Computed values

According to SCAN+rVV10, orthorhombic MgB4 (magnesium tetraboride) [Pnma] (+1.2% (100) biaxial strain) has an electron effective mass of 0.45 mₑ.
At the PBEsol+DMFT level, rhombohedral Fe4NiAl2 [R-3m] (P = 2 GPa) shows a maximum dynamically screened moment of a d shell in the paramagnetic state of 1.870 μB and a maximum equal-time d-shell moment of 2.359 μB.
According to EAM (force field), cubic TaCo2 [Fd-3m] (ε_[111] = -1.5%, uniaxial) has a mean atomic volume of 13.0 Å^3/atom. As measured, unstrained TaCo2 (Fd-3m) has a volume of 12.59 Å³/atom (diffraction).
At the SevenNet-l3i5 (machine-learned potential) level, orthorhombic VNi2Si3 [Ibam] shows a largest normal-mode wavenumber at the simulation cell's Brillouin-zone center of 451.6 1/cm and a total energy with respect to the P-4m2-ordered phase of 53.05 meV per atom.
At the r²SCAN+D3(BJ) level, β-acetonitrile (ethanenitrile) (P = 3 GPa) shows a mean atomic volume of 8.1 Å^3/atom. Experimentally, C2H3N (Cmc21) at ambient pressure has a volume of 10.74 Å³/atom (206 K, diffraction).
According to rev-vdW-DF2, triclinic SnAu2H8 [P-1] has a N(E) within ~0.4 eV of EF of 0.057 states/eV per atom.
At the HSE06 level, trigonal Ca3Au2Mg2Sb4 [P-3m1] shows a theoretical E_gap of 0.00 eV.
According to HSE06, trigonal Co6NiGe2Si2 [P3m1] has a total magnetic moment per atom of 0.80 μB/atom.
At the PBEsol level, rhombohedral Rh4Ni [R-3m] shows a lowest zone-centre optic mode frequency (negative when imaginary) of 82.61 1/cm.
According to MS2, tetragonal ordered Mg0.5Zn0.5S0.25Se0.75 [P-421m] has a theoretical smallest valence-to-conduction band gap at the same k-point of 2.449 eV.
At the PET-OMat-S (machine-learned potential) level, tetragonal Ta2PtSiGe [I4/m] shows a bulk modulus B of 190 GPa.
At the WC level, tetragonal Sr2RuS4 [I4/mmm] (P = 1 GPa) shows a N(E) within ~0.2 eV of EF of 0.698 states/eV per atom.
At the N12 level, tetragonal BaSrPb [P4/nmm] shows a bulk modulus B of 19 GPa.
According to PET-MAD-S 1.6+D3(BJ) (machine-learned potential), tetragonal AgCu2PSe4 [I-42m] has a stiffness matrix element C44 of 22.03 GPa, a ν_VRH of 0.363, a longitudinal wave velocity of the polycrystalline aggregate of 3.998 km s⁻¹, a polycrystalline transverse sound velocity of 1.853 km s⁻¹ and a θD^el of 224.1 K.
At the r²SCAN+D3(BJ) level, trigonal AuAgCl6 [P312] shows a theoretical E_gap of 0.22 eV.
At the r²SCAN level, Pb3Ge6C [R3m] shows a N(E) within ~0.2 eV of EF of 0.386 states/eV per atom.
At the PET-OMat-S (machine-learned potential) level, hexagonal InTa3Bi5 [P6/mmm] shows a stiffness matrix element C44 of 4.67 GPa and a ν_VRH of 0.327.
At the PET-OMat-S (machine-learned potential) level, orthorhombic Lu5BiSe4 [Immm] shows a heat of formation of -1.38 eV atom⁻¹.
At the MACE-MPA-0 (machine-learned potential) level, tetragonal Cr4PtPd2Ni3 [P4mm] (remark: not the ground state) shows a Hill shear modulus of 84.62 GPa, a modulus of elasticity (Hill average) of 215.7 GPa, a stiffness matrix element C11 of 262.1 GPa, a stiffness matrix element C12 of 53.90 GPa, a stiffness matrix element C13 of 134.5 GPa and a stiffness matrix element C33 of 302.3 GPa.
At the PBEsol level, tetragonal EuSe2 (europium diselenide) [P4/nmm] (with the lattice vectors of LaSe2) shows a nearest-neighbor distance averaged over all atoms of 2.981 Å and a mean bond length between the Eu site and its 9 nearest neighbours of 3.105 Å.
At the PET-OMat-S (machine-learned potential) level, tetragonal SrEu3Mg4 [P4/mmm] shows a lowest zone-centre optic mode frequency (negative when imaginary) of 37.77 1/cm.
At the MACE-MPA-0 (machine-learned potential) level, tetragonal YHfGe [P4/nmm] shows a Hill shear modulus of 49.10 GPa, a modulus of elasticity (Hill average) of 122.5 GPa, a stiffness matrix element C11 of 131.5 GPa, a stiffness matrix element C12 of 67.40 GPa, a stiffness matrix element C13 of 43.54 GPa and a stiffness matrix element C33 of 154.3 GPa.
According to r²SCAN, tetragonal Cu9Hg2Ge [P4/mmm] has a heat of formation of 0.10 eV atom⁻¹.
At the SCAN+rVV10 level, monoclinic ordered Sr2Zn0.5Cd0.5O3 [C2/m] (P = 6 GPa) shows a theoretical E_gap of 1.28 eV.
At the HISS+SOC level, orthorhombic MoPtGa [Cmmm] (ε_[100] = +1%, uniaxial) shows a theoretical E_gap of 0.00 eV.
At the PBEsol level, ZrCoGe [Pnma] (+1% biaxial strain in the (001) plane, other dimensions held) shows a N(E) within ~0.4 eV of EF of 0.731 states/eV per atom, a ΔE vs. the undeformed cell of 3.557 meV per atom and an average in-plane stress (tensile positive) of 3.635 GPa.
At the PBEsol level, trigonal ordered Ba1.5Ca0.5GeO4 [P-3m1] (remark: without LO-TO splitting) shows an ω_max(Γ) of 831 1/cm.
According to revTPSS, BaSb4O6 [P4/mmm] (on the lattice of BaV4O6) has a N(E) within ~0.4 eV of EF of 0.182 states/eV per atom.
According to MACE-MPA-0 (machine-learned potential), trigonal CrGaF6 [P-3] has a bulk modulus B of 37 GPa.
According to r²SCAN, rhombohedral ordered HgS0.5Se0.5 [R3m] (R3m-type order, 12% pairs of dissimilar atoms) has a heat of formation of -0.21 eV atom⁻¹.
At the optB88-vdW level, trigonal Sr3Al3Si2SbO14 [P321] shows an electron effective mass of 0.52 mₑ.
At the r²SCAN level, rhombohedral Sc2MoS [R-3m] (remark: doubtful: the cell is unstable against strain in DFT) shows a stiffness matrix element C44 of 38.79 GPa, a ν_VRH of 0.380, a longitudinal wave velocity of the polycrystalline aggregate of 5.330 km s⁻¹, a polycrystalline transverse sound velocity of 2.349 km s⁻¹ and a θD^el of 297.5 K.